Simulation summary

1. AlAuO2 (R-3m, rhombohedral): r2SCAN meta-GGA E_form -2.09 eV atom⁻¹
2. Zn2Sr6O (P2_1/c, monoclinic): r2SCAN+rVV10 E_form -0.70 eV atom⁻¹
3. Be2Nb3B2 (Immm, orthorhombic): r2SCAN meta-GGA E_form -0.61 eV atom⁻¹
4. antiperovskite InLa3N: r2SCAN+rVV10 E_form -1.06 eV atom⁻¹
5. Sc3AsTe2 (C2/m, monoclinic): DFT (PBEsol) E_form -1.31 eV atom⁻¹
6. CsCaCO3F (P-62m, hexagonal): r2SCAN meta-GGA E_form -2.62 eV atom⁻¹
7. Cr8Sc7LuTe8O48 (P-1, triclinic): r2SCAN+U E_form -2.33 eV atom⁻¹
8. ordered Mg0.25Zn0.75Se (I-42m, tetragonal): r2SCAN meta-GGA E_form -1.00 eV atom⁻¹
9. ZnMg2S3 (Cmc2_1, orthorhombic): HSE06 hybrid DFT E_form -1.37 eV atom⁻¹
10. CdLaCsS3 (Cmcm, orthorhombic): r2SCAN+rVV10 E_form -1.72 eV atom⁻¹
11. BiKClF3 (Pbca, orthorhombic): r2SCAN meta-GGA E_form -2.47 eV atom⁻¹
12. NiCaAs2 (Cmcm, orthorhombic): r2SCAN meta-GGA E_form -0.76 eV atom⁻¹
13. LiBiBr4 (C2/m): r2SCAN+D4 E_form -1.11 eV atom⁻¹
14. InRh6Ti5 (P-3m1, trigonal): r2SCAN+rVV10 E_form -0.77 eV atom⁻¹
15. SnAg2BaS4 (I222, orthorhombic): HSE06 hybrid DFT E_form -0.90 eV atom⁻¹
16. Ni5Mg4Sb4 (R3m, rhombohedral): DFT (PBEsol) E_form -0.38 eV atom⁻¹
17. PrPO4 (P2_1/c, monoclinic): r2SCAN+rVV10 E_form -3.30 eV atom⁻¹ [experimental value: formation enthalpy = -1983 kJ/mol, or -3.426 eV/atom (powder, 298 K, oxide melt solution calorimetry)]
18. Sn3Hg2Sr3 (Cmcm, orthorhombic): r2SCAN meta-GGA E_form -0.66 eV atom⁻¹
19. Mn3P2O8 (P2_1/c, monoclinic): r2SCAN+U E_form -2.43 eV atom⁻¹ [experimental value: Mn3P2O8 (phase not stated): formation enthalpy = -771 kcal/mol (298 K, precipitated)]
20. Zr5C4 (R-3m, rhombohedral): r2SCAN meta-GGA E_form -0.91 eV atom⁻¹
21. D019 MoRh3 (P63/mmc): r2SCAN meta-GGA E_form -0.26 eV atom⁻¹
22. IrHfSi (Pnma, orthorhombic): r2SCAN meta-GGA E_form -1.16 eV atom⁻¹
23. Hg2AgBS4 (I-4, tetragonal): r2SCAN+rVV10 E_form -0.26 eV atom⁻¹
24. α-Cr2O3: r2SCAN+U E_form -2.38 eV atom⁻¹ [experimental value: formation enthalpy = -1128.4 kJ/mol (hexagonal, 298 K)]